First-principles data

Q: What does rVV10 give for a sheet of NiSe2 [P-3m1] (3 layers)?
A: The cleaving energy is 0.74 J/m2.

Q: What does r2SCAN+SOC give for Sr substituting for La (7-fold site) in La4Ni3Pb4 [R3] (1 in 12) (remark: doubtful: it includes the strain energy of another functional's geometry)?
A: The ΔE_sub is 0.31 eV.

Task: estimate the SCAN result for a neutral Ge vacancy (next to 4 Nb, 1 Sc and 4 Y) in YScNb2Ge2 [P4mm] (24-atom cell, from the pure elements) (remark: doubtful: it includes the strain energy of another functional's geometry).
Answer: formation enthalpy 3.78 eV

Task: estimate the DFT-PBEsol result for CaCoTeO5 [C2/c].
Answer: density of electronic states g(E) within roughly 0.4 eV on either side of the Fermi level 0.273 states/eV per atom, spin polarization ratio near the Fermi energy -95.39 % and largest local magnetic moment (spin contribution) 2.382 Bohr magnetons

Q: What does DFT (r2SCAN) give for the Te(Br) defect (3-fold site) in monoclinic KBr₂Cl [Cm] (1 in 16)?
A: The total spin magnetic moment of the cell is 1 Bohr magnetons and the largest local magnetic moment (spin contribution) is 0.396 Bohr magnetons.

Q: What does MACE-MPA-0 (machine-learned potential) give for the (010) surface of BaSr4Ca8 [C2/m] (8.5 Å film)?
A: The surface energy per unit area is 0.35 J/m2.

Q: What does DFT (r2SCAN) give for monoclinic Au₆Ag₂In [C2/m]?
A: The average volume per atom is 17.9 Å3/atom.

Task: estimate the LAK result for cubic Mn₄Rh₃AuSb₄ [P-43m].
Answer: magnetic moment per atom 1.32 μB/atom

Q: What does r2SCAN+D3(BJ) give for Be substituting for Mg (site 1 of 2) in Mg3Cd3Zn2S8 [P-4] (1 in 6)?
A: The ΔE_sub is 1.16 eV.

Q: What does DFT (r2SCAN) give for the As(Si) defect in tetragonal Cr₄Al₁₃Si₄ [I-4m2] (1 in 8) (remark: doubtful)?
A: The ΔE_sub is 0.23 eV.

Q: What does hybrid DFT (HSE06) give for the neutral Nb(Ti) defect in trigonal TiNbCSn [P-3m1] (32-atom cell)?
A: The density of electronic states g(E) within roughly 0.4 eV on either side of the Fermi level is 0.410 states/eV per atom.

Q: What does DFT (r2SCAN) give for the orthorhombic W₂TiVO₈ (010) surface [Imm2] (10.1 Å film) (remark: doubtful)?
A: The work function Φ is 4.71 eV.

Q: What does r2SCAN+D4 give for P substituting for S (site 5 of 7) in Cd2Zn5S7 [R3m] (1 in 21)?
A: The ΔE_sub is 2.80 eV.

Q: What does DFT-PBEsol give for tetragonal ordered Ta₀.₅Nb₀.₅Mo [P4/mmm]?
A: The lowest q = 0 optical phonon frequency ν_opt (minus sign if imaginary) is 120.1 1/cm.

Task: estimate the DFT (r2SCAN) result for the Pb(Al) defect in tetragonal La₃Al₂O₇ [I4/mmm] (1 in 8).
Answer: unit-cell parameter a 3.844 Å, lattice constant c 20.55 Å, avg. dopant–NN distance (6 neighbors) 2.331 Å and ΔV_atom/V_atom 5.542 %

Task: estimate the r2SCAN+rVV10 result for the rhombohedral Ga₂NAs (11-20) surface [R3m] (5.4 Å film).
Answer: EA 4.57 eV

Task: estimate the DFT (r2SCAN) result for the orthorhombic Mo₃GeSi₅ (110) surface [Imm2] (12.2 Å film).
Answer: theoretical band gap 0.00 eV

As measured, undoped Al2SiO5 (Pnma) has a band gap of 9.1 eV (single crystal, XPS valence edge plus core-level electron energy loss onset).
Task: estimate the HISS result for Cu substituting for Al (6-fold site) in sillimanite (Al2SiO5) [Pnma] (1 in 8).
Answer: theoretical largest Eg near the Fermi energy 4.312 eV, theoretical HOMO-LUMO gap 3.305 eV, total spin magnetic moment of the cell 2 Bohr magnetons and largest local magnetic moment (spin contribution) 1.226 Bohr magnetons

Task: estimate the BLYP result for the rhombohedral In₄AlN₂As₃ (11-20) surface [R3m] (3.9 Å film).
Answer: EA 3.02 eV

Task: estimate the DFT (r2SCAN) result for the trigonal TaWMo₂P₄ (11-20) surface [P3m1] (4.8 Å film).
Answer: work function Φ 4.64 eV

Q: What does vdW-DF-cx give for a neutral Zr vacancy in ZrTa2WC4 [I-4m2] (32-atom cell)?
A: The density of electronic states g(E) within roughly 0.4 eV on either side of the Fermi level is 0.271 states/eV per atom.

Q: What does DFT (r2SCAN) give for the C(N) defect (site 4 of 4) in rhombohedral ordered Ga₀.₇₅Al₀.₂₅N [R3m] (1 in 16)?
A: The total spin magnetic moment of the cell is 0.961 Bohr magnetons and the largest local magnetic moment (spin contribution) is 0.374 Bohr magnetons.

Task: estimate the DFT-PBEsol result for the (001) surface of Ca3FeN3 [Cmcm] (5.0 Å film).
Answer: mean nearest-neighbour distance 2.001 Å, distance between the top and bottom atomic planes of the slab 2.617 Å and shortest interatomic contact 1.748 Å

Task: estimate the DFT-PBEsol result for the monoclinic ScBi₃Se₆ (010) surface [P2₁/m] (8.0 Å film).
Answer: theoretical band gap 0.91 eV

Q: What does DFT (r2SCAN) give for Lu substituting for Sc in a sheet of ScOBr (1 in 8)?
A: The theoretical largest Eg near the Fermi energy is 3.819 eV and the theoretical HOMO-LUMO gap is 3.819 eV.

Task: estimate the DFT-PBEsol result for trigonal YPdTl [P31m].
Answer: density of electronic states g(E) within roughly 0.4 eV on either side of the Fermi level 0.613 states/eV per atom

Task: estimate the r2SCAN+SOC result for the neutral Vac(La) defect in cubic LaPtCu₄ [F-43m] (24-atom cell, from the pure elements).
Answer: formation enthalpy 3.71 eV

Task: estimate the PET-MAD-S 1.6 (machine-learned potential) result for cubic Li₃TeF [Pm-3m].
Answer: bulk modulus B 41 GPa

Task: estimate the hybrid DFT (HSE06) result for the (11-20) surface of InAlO3 [R3c] (7.7 Å film).
Answer: surface energy per unit area 1.36 J/m2

Q: What does hybrid DFT (HSE06) give for a neutral Cr-on-Si antisite in CeCr2CSi2 [P4/mmm] (24-atom cell)?
A: The density of electronic states g(E) within roughly 0.4 eV on either side of the Fermi level is 0.611 states/eV per atom.

Task: estimate the r2SCAN+SOC result for Hf substituting for Au in purple plague (AuAl2) [Fm-3m] (1 in 16) (remark: doubtful).
Answer: ΔE_sub 3.58 eV

Task: estimate the PET-OMAD-S+D3(BJ) (machine-learned potential) result for monoclinic LiCa₂NTe [C2/m].
Answer: average volume per atom 18.7 Å3/atom